Formula, Symmetry, System, Functional, Calculated band gap E_g [eV], lab value
Sn3Ge2S10, P-3m1, "-2.4% biaxial strain in the (0001) plane, other dimensions held", vdW-DF3-opt1, 0.53, -
TiAl₄, I4/m, -, DFT-HSE06, 0.00, -
SrO₃, Aea2, +3% shear strain between [100] and [010], M11, 10.20, -
LuTaO₄, I4₁/a, on the lattice of LuVO4, DFT-HSE06, 6.13, -
Ba₂InO₃F, P4/nmm, "+2% biaxial strain in the (001) plane, other dimensions held", DD-PBE0, 4.48, "unstrained Ba2InO3F (P4/nmm): band gap = 4.28 eV (powder, diffuse reflectance)"
Sr₂AlAsO₆, Fm-3m, -1% uniaxial strain along [111], HSE03, 3.05, -
ScY₃Ag₂, P4/mmm, -, DFT-HSE06, 0.00, -
TaF₄, I4/mmm, -2% biaxial strain in the (001) plane, vdW-DF3-opt1, 0.00, -